Computed values

Formula, Space group, System, Theory, Remark, Result, lab value
BeZnS₂, P4̄m2, -0.5% [100] uniaxial strain, PBEsol, -, electron effective mass 0.40 m₀, -
Ti₂AlCu, P4mm, -, PET-OMat-S (machine-learned potential), -, polycrystalline shear modulus in the Voigt-Reuss-Hill approximation 55.01 GPa; Hill-averaged Young's modulus 142.4 GPa; elastic constant C11 175.1 GPa; elastic constant C12 62.35 GPa; elastic constant C13 103.3 GPa; elastic constant C33 151.0 GPa, -
alpha-quartz SiO₂, P3₁21, (0001) plane strained biaxially by +1.2%, PBEsol, without LO-TO splitting, highest optical phonon frequency at Γ 1144 cm^-1, "unstrained SiO2 (P3221): highest zone-centre phonon 1157 cm⁻¹ (1.5 K, infrared reflectivity fit)"
Li3P, Fm-3m, -, PBEsol, -, compression modulus 46 GPa, "Li3P (hexagonal Na3As-type, P63/mmc): bulk modulus 30 GPa (powder, 300 K, XRD pressure-volume data)"